PBEsol predicts that Pb3Si3N8 (R3, rhombohedral) (same cell size and shape as Ge3Si3N8) has a mean distance to the closest neighbouring atom of 1.828 Å and an average Pb-site bond length (4 nearest neighbors) of 2.057 Å.
r2SCAN predicts that InGaAs2 (P3m1, trigonal) ((0001) biaxial strain, ε = +1.6%) has a V/N of 26.3 Å³/atom.
LDA predicts that CuAl7 (C2/m, monoclinic) ((001)-plane biaxial strain: -3.6%, cell clamped out of plane) has a N(E) within ~0.2 eV of EF of 0.351 states/eV per atom.
PBEsol predicts that a sheet of GeBiSbTe4 has a reciprocal of the direction-averaged inverse hole effective mass of 0.377 m0.
SevenNet-l3i5 (machine-learned potential) gives In2GaAlAs4 (Pm, monoclinic) ((100) biaxial strain, ε = +3%) a V/N of 27.7 Å³/atom.
MACE-MPA-0 (machine-learned potential) predicts that In6PAs5 (Pm, monoclinic) has a V/N of 29.1 Å³/atom.
PBE gives TiCrS3 (R3c) a N(E) within ~0.2 eV of EF of 0.423 states/eV per atom, a spin polarisation in the vicinity of the Fermi level of -75.25 % and a maximum local spin moment of 2.199 μB.
PBE+U gives Mg3Mn3CrO8 (C2/m) a maximum local spin moment of 4.560 μB.
PET-OMAD-S (machine-learned potential) gives YSc2In2N5 (R3m, rhombohedral) (uniaxially strained by +1.5% along [11-20]) an E(ε) − E(0) of 2.354 meV per atom and a σ (uniaxial, tension positive) of 4.080 GPa.
PBEsol predicts that Nb7Co6 (R-3m) (-1% biaxial strain in the (0001) plane) has a cell parameter a of 4.866 Å, a cell length c of 25.97 Å, a calculated density of 9.391 g/cc, a mean distance to the closest neighbouring atom of 2.512 Å, a shortest center-to-vertex distance in the Nb coordination polyhedron of 2.493 Å and a maximum distance from Nb to its first-shell neighbors of 3.100 Å.
LDA predicts that 1T-SnSSe has a lowest zone-center optical phonon frequency (negative if imaginary) of 149.8 1/cm.
PBEsol gives SnGe (F-43m, cubic) a DOS(EF) of 0.040 states/eV per atom.
PBE predicts that HfMo3N4 (P2/m, monoclinic) ((001)-plane biaxial strain: -3%, cell clamped out of plane) has a mean distance to the closest neighbouring atom of 2.155 Å, a shortest center-to-vertex distance in the Mo coordination polyhedron of 2.134 Å and a maximum distance from Mo to its first-shell neighbors of 2.187 Å.
r2SCAN gives a two-dimensional structure of PbIn2Te4 (same cell size and shape as PbBi2Te4) an electron affinity of 5.39 eV.
PBE predicts that MgZn4Se3Te2 (R3m, rhombohedral) has a calculated direct gap Eg,dir of 0.600 eV.
PBEsol predicts that beta-BaCu2S2 (uniaxially strained by +2% along [100]) has a cell length c of 12.31 Å, a calculated density of 5.901 g/cc, a mean distance to the closest neighbouring atom of 2.533 Å, a shortest center-to-vertex distance in the S coordination polyhedron of 2.358 Å, a maximum distance from S to its first-shell neighbors of 2.381 Å and a strain averaged over the two transverse directions of -0.452 %. Measurements on BaCu2S2 (I4/mmm) find a = 3.907, c = 12.648 Å (film, grazing-incidence X-ray diffraction).